DFT (r2SCAN) run on MoSc2O6 [P42/mnm, #136] finished: ρ = 4.45 g/cm3, energy above the convex hull of competing phases = 50 meV/atom, cohesion energy = 6.47 eV per atom
DFT (r2SCAN) run on InNaO [Cmcm, #63] finished: formation enthalpy = -1.29 eV per atom
r2SCAN+U run on sarcopside ferrous orthophosphate (remark: the magnetic order is undecided) finished: total magnetic moment per atom = 0.31 μB per atom
DFT (r2SCAN) run on TaNbTc2 [Fm-3m], (210) surface finished: γ_surf = 3.36 J m-2
DFT (HSE06) run on VSnO4 [Cmmm, #65] finished: HSE06 starting-point band gap for G0W0 = 2.82 eV
DFT (r2SCAN) run on NbScN2 [R-3m, #166] finished: formation enthalpy = -1.74 eV per atom
DFT (r2SCAN) run on Cr3Ta3N [Fd-3m, #227] finished: bulk modulus B0 = 257 GPa
DFT (r2SCAN) run on (001)-oriented GeSi2O6 surface [C2, #5] finished: γ_surf = 0.59 J m-2
hybrid DFT (HSE06) run on MnKI3 [Pnma, #62] finished: total magnetic moment per atom = 0.00 μB per atom
r2SCAN+rVV10 run on (102)-oriented GaZn2NaSe4 surface [I-42m, #121] finished: γ_surf = 0.47 J m-2
GW (G0W0@r2SCAN) run on Lu2O3 [Ia-3] finished: computed E_gap = 5.91 eV [lab value: band gap = 5.5 eV]
r2SCAN+rVV10 run on Al2SnO4 [Ama2], (100) surface finished: IP = 6.76 eV
PBEsol+DMFT at 600 K with a fixed double counting, paramagnetic run on WVHf [Cmcm, #63], double counting: fixed, bands: pbesol, kelvin: 600 finished: paramagnetic DMFT band gap = 0.0 eV, mass enhancement m*/m from DFT+DMFT = 1.12, γ_DMFT per f.u. = 8.8 mJ/(mol K²), maximum persistent local moment μ_loc (one Cartesian component, paramagnetic DMFT) = 0.25 Bohr magnetons, max. local √⟨m_z²⟩ (DMFT) = 1.86 Bohr magnetons
diffusion Monte Carlo on cohesion (with LDA's fixed nodes) run on MgO [Fm-3m] finished: atomisation energy per atom calculated with diffusion QMC = 5.16 eV per atom [lab value: cohesive energy = 998 kJ/mol (heats of formation)]
r2SCAN, harmonic run on Rb4As2S5 [Cm, #8] finished: lowest Γ-point optical phonon frequency (r2SCAN, negative if imaginary) = -19 1/cm, highest zone-centre mode frequency from r²SCAN, neglecting LO–TO splitting = 398 1/cm, r2SCAN frequency of the softest cell-doubling mode (imaginary shown as negative) = -25 1/cm, max. imag. phonon freq. (r2SCAN, listed as negative, 0 if none) = -25 1/cm, r²SCAN maximum phonon frequency ω_max = 402 1/cm
DFT (r2SCAN) run on (110)-oriented InNiDy4 surface [F-43m, #216], no spin finished: γ_surf = 1.20 J m-2
r2SCAN+U run on VGa4O8 [C2/m, #12] finished: bulk modulus B0 = 175 GPa
r2SCAN+U run on Fe2SrO4 [P21/c, #14] finished: bulk modulus B0 = 82 GPa
DFT (r2SCAN) run on AlSiP [R3m, #160] finished: ρ = 2.32 g/cm3, energy above the convex hull of competing phases = 61 meV/atom, cohesion energy = 4.32 eV per atom
DFT (r2SCAN) run on MgCu2-type Pt2Sr finished: average volume per atom = 19.9 Å³ per atom
r2SCAN+rVV10 run on CdI2-type magnesium diiodide [P-3m1, #164] finished: formation enthalpy = -1.22 eV per atom [lab value: formation enthalpy = -364 kJ/mol (298 K)]
r2SCAN, of the electrons alone, at long wavelengths run on aluminium tetraoxycarbide [Cmc21, #36] finished: refractive index = 1.773, birefringence δ = 0.030 [lab value: Al4CO4 (orthorhombic): refractive index = 1.985 (at 589 nm, least principal value)]
DFT (r2SCAN) run on (10-14)-oriented Pb3Ir2 surface [R-3c, #167] (remark: perhaps lowered by a distortion) finished: γ_surf = 0.81 J m-2
r2SCAN+rVV10 run on ZnCuAgGeTe4 [I-4, #82] finished: ρ = 6.00 g/cm3, energy above the convex hull of competing phases = 3 meV/atom, cohesion energy = 3.06 eV per atom
DFT (r2SCAN) run on Co3FeZr2 [R-3m, #166] finished: total magnetic moment per atom = 0.87 μB per atom
r2SCAN+rVV10 run on Sr3P4 [Fdd2, #43] finished: formation enthalpy = -1.16 eV per atom
DFT (r2SCAN) run on zinc-blende cobaltous oxide finished: average volume per atom = 11.4 Å³ per atom [lab value: CoO (Fm-3m): volume = 9.65 Å³/atom (diffraction)]
isotropic Eliashberg theory in r2SCAN run on Pd3B [Pnma, #62] finished: isotropic Eliashberg Tc (r2SCAN) = 0.0 K
hybrid DFT (HSE06) run on Li9NS3 [Pm-3m, #221] finished: computed direct band gap = 3.49 eV
diffusion Monte Carlo on cohesion (with LDA's fixed nodes, against r2SCAN+rVV10) run on AsS2 [P21, #4] finished: change in cohesive energy on going from DFT to diffusion QMC = -0.23 eV per atom
rev-vdW-DF2 run on BiSr2 [I4/mmm, #139] finished: formation enthalpy = -0.82 eV per atom
diffusion Monte Carlo on cohesion (with LDA's fixed nodes, against r2SCAN) run on barium trisulfide [P-421m, #113] finished: change in cohesive energy on going from DFT to diffusion QMC = -0.11 eV per atom